RuOCl2, Fe_Ru in a sheet, 25% Fe-doped, at an in-plane biaxial strain of -1% by GGA-PBE (remark: doubtful: the k-mesh, or the interpolation on it, may be too coarse) -> vacuum work function 6.23 eV
Cu, (001) surface slab, ≈11 Å thick, Cu → Ir substitution at the outermost Cu sites by GGA-PBE -> vacuum work function 5.63 eV
tetragonal WMoGe2Si2 (110) surface (P4mm, #99), 7.0 Å thick layer by GGA-PBEsol -> vacuum work function 4.29 eV
tetragonal PtPdSi (100) surface (I-4m2, #119), 8.0 Å thick layer by GGA-PBEsol -> vacuum work function 5.07 eV
tetragonal CoNiSi4 (101) surface (P4/mmm, #123), 12.4 Å thick layer by GGA-PBE -> vacuum work function 4.90 eV
WC-type NbN (P-6m2), (11-20) surface, 10.3 Å film by GGA-PBE -> vacuum work function 4.05 eV [measured: NbN (phase not stated): work function = 3.92 eV]
monoclinic WP2 (100) surface (C2/m, #12), 7.4 Å thick layer by GGA-PBEsol -> vacuum work function 4.74 eV
TiPt8 (I4/mmm), (001) surface, 3.9 Å film by r²SCAN -> vacuum work function 5.53 eV
EuGe2-type CaSi2 (11-20) surface, 11.6 Å thick layer by GGA-PBEsol -> vacuum work function 3.99 eV
beta-Sn (I41/amd), (100) surface, 11.7 Å film by optB86b-vdW -> vacuum work function 4.14 eV [measured: work function = 4.4 eV ((100) face)]
WTe2 (Pmn21), sheet, 2 layers by r²SCAN -> vacuum work function 4.49 eV [measured: WTe2 (Pmn21): work function = 4.9 eV ((001) face, laser ARPES)]
SrFe2As2, (101) surface slab, ≈8 Å thick, As → Bi substitution at the outermost As sites by r²SCAN (remark: doubtful) -> vacuum work function 4.45 eV